When CaCH2O3Cl in C2/m (+1% biaxial strain in the (001) plane) is calculated with SevenNet-l3i5 (machine-learned potential), the average volume per atom is 12.5 Å3/atom. Measurements on unstrained CaCH2O3Cl (C2/m) find a volume of 11.88 Å³/atom (diffraction).

We ran PBEsol on B2 ScRu in Pm-3m and found that its average volume per atom is 15.9 Å3/atom. Measurements on it find a volume of 16.43 Å³/atom (diffraction).

We ran PBE on SnTiC2 in R-3m and found that its average volume per atom is 12.1 Å3/atom.

When SnSi5 in Imm2 is calculated with vdW-DF-cx, the average volume per atom is 22.7 Å3/atom.

When wurtzite magnesium telluride is calculated with MACE-MPA-0 (machine-learned potential), the average volume per atom is 34.5 Å3/atom. In the lab, it shows a volume of 33.00 Å³/atom (diffraction).

We ran PBE on FeNi2Ge in P4/mmm ((001) biaxial strain, ε = +2%) (remark: not the ground state) and found that its average volume per atom is 12.0 Å3/atom.

We ran PBEsol on Ge2Sb2S5 in Cm ((001) biaxial strain, ε = -1%) and found that its average volume per atom is 22.0 Å3/atom.

We ran PBE on Ru4Fe2AlB2 in P4/mmm and found that its average volume per atom is 11.6 Å3/atom.

When RbLi4La in P6/mmm (-1% [0001] uniaxial strain) is calculated with PBEsol, the average volume per atom is 34.6 Å3/atom.

When SbVC2 in P63mc is calculated with PET-MAD-S 1.6 (machine-learned potential), the average volume per atom is 13.9 Å3/atom.

When cubic BZO (at a pressure of 4 GPa) is calculated with PBE, the average volume per atom is 14.7 Å3/atom. Experiment gives BaZrO3 (Pm-3m) at ambient pressure a volume of 14.73 Å³/atom (diffraction).

When rock-salt aluminum antimonide is calculated with PBE+D3(BJ), the average volume per atom is 22.9 Å3/atom. Experiment gives AlSb (F-43m) a volume of 28.86 Å³/atom (diffraction).

We ran SevenNet-0 (machine-learned potential) on LuScO3 (lutetium scandate) in P3m1 and found that its average volume per atom is 12.0 Å3/atom.

When WMoSe4 in P-6m2 ((0001) biaxial strain, ε = +1.5%) is calculated with PET-OMat-S+D3(BJ) (machine-learned potential), the average volume per atom is 20.3 Å3/atom.

When Hg2ZnS2Se in P3m1 (-1% [1-100] uniaxial strain) is calculated with PBE, the average volume per atom is 25.6 Å3/atom.

When TiTaN2 in P3m1 ((0001) biaxial strain, ε = +1.6%) is calculated with r2SCAN, the average volume per atom is 12.8 Å3/atom.

We ran PBE+D3(BJ) on Li2InSb in P4/mmm ((001) biaxial strain, ε = +2.4%) (remark: doubtful: the k-mesh, or the interpolation on it, may be too coarse) and found that its average volume per atom is 20.1 Å3/atom.

When wurtzite ZnS in P63mc is calculated with PW91, the average volume per atom is 20.2 Å3/atom. Measurements on ZnS (P63mc) find a volume of 19.81 Å³/atom (diffraction).

We ran PBE on hcp zinc in P63/mmc (-1% [0001] uniaxial strain) and found that its average volume per atom is 15.2 Å3/atom. Experiment gives unstrained Zn (P63/mmc) a volume of 15.21 Å³/atom (diffraction).

We ran PBE on BaCaTi2O6 in P4mm ((001) biaxial strain, ε = +1%) and found that its average volume per atom is 13.0 Å3/atom.

We ran PBEsol+U+SOC on cubic PTO and found that its average volume per atom is 12.2 Å3/atom. Experimentally, PbTiO3 (P4mm) has a volume of 12.66 Å³/atom (90 K, diffraction).

We ran PBE on CuPt-ordered GaAlAs2 (+1.5% [1-100] uniaxial strain) and found that its average volume per atom is 24.0 Å3/atom.

When HfTiZr2O8 in P-1 ((001) biaxial strain, ε = +1.5%) is calculated with PBEsol, the average volume per atom is 12.2 Å3/atom.

We ran PBEsol on YGaAl2N4 in P3m1 and found that its average volume per atom is 12.4 Å3/atom.

When Sr3CrO4F in I4/mcm is calculated with PBE+U, the average volume per atom is 15.3 Å3/atom.

When Zn2SeTe in P3m1 is calculated with r2SCAN, the average volume per atom is 25.4 Å3/atom.

We ran PET-OMat-S (machine-learned potential) on Pb2HfTiO6 in I4/m and found that its average volume per atom is 13.3 Å3/atom.

We ran PBE+U on CuMnCrF6 in P-31c and found that its average volume per atom is 12.8 Å3/atom.

We ran TPSS on AuCu5Sn6 in C2/m (+1.5% [100] uniaxial strain) and found that its average volume per atom is 19.5 Å3/atom.

We ran r2SCAN on Sn6Pb2SSe5Te2 in Pm and found that its average volume per atom is 29.6 Å3/atom.

When body-centered cubic molybdenum is calculated with PBEsol, the average volume per atom is 15.3 Å3/atom. When it is measured, the volume is 15.59 Å³/atom (diffraction).

When AgTaS3 in R3c is calculated with r2SCAN, the average volume per atom is 20.4 Å3/atom. In the lab, AgTaS3 (Cmc21) shows a volume of 18.39 Å³/atom (diffraction).